First-principles data

Within MACE-MPA-0 (machine-learned potential), trigonal Nb2Ta3HfN6 (P3m1) is found to have a volume per atom of 11.1 A^3/atom.

trigonal AlGa3N3P (P3m1) (+0.75% biaxial strain in the (0001) plane) was studied in PET-MAD-S 1.6 (machine-learned potential), where its volume per atom equals 13.3 A^3/atom.

monoclinic MoW3VC4N (Cm) was studied in MACE-MPA-0 (machine-learned potential), where its volume per atom equals 10.0 A^3/atom.

Within DFT-PBE, CdHgSSe (R3m) is found to have a volume per atom of 28.7 A^3/atom.

orthorhombic GaInP2 (Pmn21) (+2% uniaxial strain along [100]) was studied in DFT-PBEsol, where its volume per atom equals 22.8 A^3/atom.

Within DFT-PBE, hexagonal InCoNi (P63/mmc) (at 12 GPa) is found to have a volume per atom of 13.1 A^3/atom.

Within rev-vdW-DF2, trigonal GaB5P3As3 (P3m1) is found to have a volume per atom of 14.1 A^3/atom.

Within PET-MAD-S 1.6 (machine-learned potential), tetragonal SnCs2ICl5 (I4mm) (+1.5% biaxial strain in the (100) plane) is found to have a volume per atom of 35.2 A^3/atom.

monoclinic Pt5S4 (P21/c) was studied in DFT-r2SCAN, where its volume per atom equals 16.9 A^3/atom.

Within DFT-PBE, tetragonal TaSbO5 (I4mm) is found to have a volume per atom of 18.8 A^3/atom.

Cd5ZnS5Se (P3m1) was studied in DFT-PBE, where its volume per atom equals 25.6 A^3/atom.

Within DFT-PBE, trigonal NbSiC2 (P3m1) is found to have a volume per atom of 12.4 A^3/atom.

Ge2Si9C (P3m1) (+0.8% biaxial strain in the (0001) plane) was studied in GFN1-xTB (tight binding), where its volume per atom equals 21.0 A^3/atom.

As measured, Co2Sc3Ge3 (Cmcm) has a volume of 16.76 Å³/atom (diffraction). Within MACE-MPA-0 (machine-learned potential), orthorhombic Co2Sc3Ge3 (Cmcm) is found to have a volume per atom of 16.4 A^3/atom.

Within RPBE, monoclinic MoTiGeSi3 (C2) (-0.75% biaxial strain in the (001) plane) is found to have a volume per atom of 14.5 A^3/atom.

Within DFT-PBEsol, monoclinic ZrSi2N4 (P21/m) is found to have a volume per atom of 12.4 A^3/atom.

Within DFT-PBE, trigonal Ga5InPAs5 (P3m1) is found to have a volume per atom of 24.4 A^3/atom.

Within AM05, tetragonal Ni3Co3FePt (P4mm) is found to have a volume per atom of 11.1 A^3/atom.

HfZr2Ni3Al3 (Amm2) (+2.25% biaxial strain in the (001) plane) was studied in MACE-MPA-0 (machine-learned potential), where its volume per atom equals 16.3 A^3/atom.

As measured, unstrained Co2Ta (Fd-3m) has a volume of 12.59 Å³/atom (diffraction). Within EAM (force field), cubic Co2Ta (Fd-3m) (+0.5% biaxial strain in the (111) plane) is found to have a volume per atom of 13.1 A^3/atom.

monoclinic ZrHfSe4 (Pc) was studied in DFT-PBE, where its volume per atom equals 23.3 A^3/atom.

cubic Al2Ni6Nd3 (Im-3m) was studied in DFT-PBE, where its volume per atom equals 17.0 A^3/atom.

Within rev-vdW-DF2, Hg2SSe (P3m1) (+1.5% uniaxial strain along [0001]) is found to have a volume per atom of 28.7 A^3/atom.

When BiCrO3 (C2/c) is measured, the volume is 11.77 Å³/atom (50 K, diffraction). tetragonal bismuth chromite (P4mm) was studied in MACE-MPA-0 (machine-learned potential) (remark: not the ground state), where its volume per atom equals 12.6 A^3/atom.